First-principles data

SevenNet-0 (machine-learned potential) predicts that CoPt₆Fe₅ (space group #65) (pressurized to 5 GPa) has a cell volume per atom of 13.4 Å^3/atom.
GGA-PBEsol predicts that KLaHf₂O₆ (space group #38) (remark: doubtful) has an E_form of -3.40 eV per atom.
GGA-PBEsol gives MgZrPt₄Ga₂ (space group #38) ((001) plane strained biaxially by +3%, remaining dimensions unchanged) a N(E) within ~0.2 eV of EF of 0.367 states/eV per atom, an energy relative to the unstrained structure of 31.55 meV/atom and an average in-plane normal stress (+ tensile, − compressive) of 9.739 GPa.
HSE gives Cu2ZnGeTe3Se (space group P1) (P1 order with 42% unlike pairs) (remark: doubtful: it includes the strain energy of another functional's geometry) an E_rel (reference: Cm ordering, 50% unlike pairs) of 2.467 meV/atom.
GGA-PBEsol predicts that rhombohedral double perovskite NiLa₂MnO₆ has a net magnetization of 0.50 μ_B/atom. Measurements on NiLa2MnO6 (P21/c) find a saturation moment per atom of 0.439 μB (polycrystal, 5 K, magnetization up to 5 T).
HLE17 gives YCuF₆ (space group #148) a largest atomic spin magnetic moment of 1.032 Bohr magnetons.
MACE-MPA-0 (machine-learned potential) gives PuPt (space group R-3m) (remark: not the ground state) a cell volume per atom of 19.3 Å^3/atom.
LDA predicts that Pd₃Se₄ (space group #227) (remark: doubtful: it includes the strain energy of another functional's geometry) has an E_form of -0.29 eV per atom.
HISS gives Cu₃IrIn₈ (space group #221) (pressurized to 1.5 GPa) (remark: doubtful) a N(E) within ~0.4 eV of EF of 0.343 states/eV per atom.
PET-MAD-S 1.6 (machine-learned potential) predicts that PbHgZnTe₃ (space group #107) (pressurized to 1 GPa) has a cell volume per atom of 28.6 Å^3/atom.
r²SCAN predicts that Mg₂TaO₃ (space group #164) has a crystal density of 7.920 g/cm^3, an average nearest-neighbor distance of 2.095 angstrom, a unit-cell edge length a of 2.896 angstrom, a cell parameter along the c axis of 8.015 angstrom and an average of the 6 shortest interatomic distances from the Ta site of 2.318 angstrom.
r²SCAN predicts that Sc₂In₂As₃F₃ (space group #5) has an E_form of -1.89 eV per atom.